Computed values

When LiTaO3 (R3c) is measured, the band gap is 4.53 eV (powder, diffuse reflectance). Within hybrid DFT (HSE06), ferroelectric LiTaO3 (R3c) is found to have a computed widest gap near the Fermi level of 5.406 eV and a computed gap between filled and empty levels of 5.406 eV.
A neutral hydrogen vacancy (V$_{H}$) (site 2 of 2) in orthorhombic BaH$_4$P$_2$O$_8$ (60-atom supercell, referenced to the pure elements) was studied in PET-OMat-S (machine-learned potential), where its formation energy equals 2.30 eV.
Within DFT-PBEsol, Cs$_3$KTa$_3$BiO$_{12}$ (R$\bar{3}$m, #166) is found to have a volume of 13.9 Å³ per atom.
A (100)-oriented slab of Na$_2$Tl$_3$Br$_5$ (approximately 13 Å thick, indexed in the ordered unit cell, with Ag on the outermost Tl sites) was studied in hybrid DFT (HSE06), where its computed smallest direct gap equals 3.684 eV.
In$_2$AlAs$_2$Sb (Cm, #8) was studied in hybrid DFT (HSE06), where its shortest distance between two atoms equals 2.457 Å.
The (110) surface of MgNbZn$_2$ (P4/mmm, #123) (slab thickness = 4.1 Å) was studied in DFT (r2SCAN) (remark: doubtful), where its density of states within about 0.2 eV of the Fermi level equals 0.598 states/eV per atom.
Within hybrid DFT (HSE06), BaSr$_2$PbO$_5$ (P$\bar{4}$2m, #111) is found to have a density of 5.697 g/cm³, a mean distance to the nearest neighbour of 2.299 Å, a lattice constant a of 5.512 Å, a lattice constant c of 5.754 Å, a mean distance from Ba to its 6 nearest neighbours of 2.713 Å and a mean distance from Sr to its 6 nearest neighbours of 2.617 Å.
Within DFT (LDA), Zr4GaB (P4/mcc) is found to have a density of states within about 0.4 eV of the Fermi level of 1.040 states/eV per atom.
Within HSE12, WMo$_2$STe$_3$Se$_2$ (Cm, #8) is found to have a computed band gap of 1.58 eV.
Within r2SCAN+SOC, the (010) surface of ScTiIr (Pnma) (8.6 Å film) (remark: doubtful: it includes the strain energy of another functional's geometry) is found to have a surface energy of 1.95 J/m².
Within hybrid DFT (HSE06), La3Pd2Si2N3 (I4/mmm) is found to have a density of states within about 0.2 eV of the Fermi level of 0.311 states/eV per atom.
Within DFT-PBEsol, BaCaZn (C2/m, #12) is found to have an elastic Debye temperature of 135.1 K.
Substitutional lead on the tin site (Pb$_{Sn}$) in Ag$_3$In$_4$Sn (P3m1, #156) (on 1 of 4 sublattice sites) was studied in PET-OMat-S (machine-learned potential), where its substitution energy equals 0.08 eV.
Within rVV10, SnWMoS6 (Cm) is found to have a volume of 20.5 Å³ per atom.
Within DFT-PBEsol, Ti3Ag3Au (Cmcm) is found to have a density of 9.598 g/cm³, a mean distance to the nearest neighbour of 2.750 Å, a lattice constant a of 4.683 Å, a lattice constant b of 20.96 Å, a lattice constant c of 4.683 Å and a mean distance from Au to its 10 nearest neighbours of 2.813 Å.
A neutral oxygen vacancy (V$_{O}$) (5-fold site) in La$_2$NiZnO$_6$ (C2/m, #12) (40-atom supercell, referenced to the pure elements) was studied in DFT-PBEsol (remark: doubtful), where its formation energy equals 2.53 eV.
Within WC, the (100) surface of La$_4$CoTe$_2$ (I4/mmm, #139) (slab thickness = 12.1 Å) (remark: doubtful: it includes the strain energy of another functional's geometry) is found to have a surface energy of 0.73 J/m².
A neutral Au vacancy in ScAu4Zn3 (P4/mmm) (32-atom cell, from the pure elements) was studied in DFT (r2SCAN), where its formation energy equals 0.73 eV.
The (100) surface of UWC2 (Pnma) (11.2 Å film) was studied in r2SCAN+rVV10+SOC (remark: doubtful: it includes the strain energy of another functional's geometry), where its surface energy equals 3.94 J/m².
A two-dimensional (2D) nanosheet of HfZrTi$_2$S$_8$ was studied in DFT-PBEsol, where its electron affinity equals 5.70 eV.
Substitutional titanium on the vanadium site (Ti$_{V}$) in NaCaVO$_4$ (Cmcm, #63) (on 1 of 4 sublattice sites) was studied in DFT (r2SCAN) (remark: doubtful), where its net spin moment of the cell equals 1 μB and its largest spin moment on one atom equals 0.318 μB.
Within DFT-PBEsol, the (101) surface of Tl$_2$MnCl$_2$Br$_4$ (I4/mmm, #139) (slab thickness = 5.7 Å) is found to have a magnetic moment of 0.33 μB per atom.
ordered HfBr$_{2.5}$I$_{0.5}$ (Amm2, #38) was studied in HSE06+D3(BJ), where its computed band gap equals 0.59 eV.
Y$_3$RhGa$_3$Sn$_2$ (P$\bar{6}$2m, #189) was studied in DFT (r2SCAN), where its formation energy equals -0.80 eV per atom.
Within HSE06+D3, a two-dimensional (2D) nanosheet of BiInSb$_2$Se$_6$ (Cm, #8) (2 monolayers) is found to have a computed band gap of 1.02 eV.
The (001) surface of RuAl$_3$ (P4$_2$/mnm, #136) (slab thickness = 9.8 Å) was studied in TPSS (remark: doubtful: it includes the strain energy of another functional's geometry), where its surface energy equals 2.11 J/m².
Zr$_2$Ni$_4$ZnAl (P$\bar{3}$m1, #164) was studied in DFT (r2SCAN), where its volume equals 14.4 Å³ per atom.
Within DFT (r2SCAN), neutral antisite aluminum on the tungsten sublattice (Al$_{W}$) in Ti$_4$WAl$_2$C$_3$ (R3m, #160) (40-atom supercell, referenced to the pure elements) is found to have a formation energy of 1.03 eV.
IrPdNi4Ge4Si2 (I4mm) was studied in DFT (r2SCAN), where its density equals 8.835 g/cm³, its mean distance to the nearest neighbour equals 2.367 Å, its lattice constant a equals 5.374 Å, its lattice constant c equals 11.46 Å, its mean distance from Pd to its 9 nearest neighbours equals 2.638 Å and its mean distance from Ir to its 9 nearest neighbours equals 2.626 Å.
A neutral Nb-on-Sn antisite (next to 1 Hf, 4 Nb and 4 Zr) in HfZrNb2Sn2 (I4mm) (30-atom cell, from the pure elements) was studied in hybrid DFT (HSE06) (remark: doubtful: it includes the strain energy of another functional's geometry), where its formation energy equals 3.25 eV.
A (11$\bar{2}$0)-oriented slab of Zr$_2$WVC$_4$ (approx. thickness 8 Å, Ta instead of the outermost Zr) was studied in optB88-vdW (remark: doubtful: the cells may differ in a second way, such as a distortion that only some of them made, so their differences needn't come from the stated change), where its work function equals 4.42 eV.
Sb substituting for Zn in Zn2HfO4 (C2/m) (1 in 10) was studied in DFT-PBEsol, where its substitution energy equals 2.83 eV.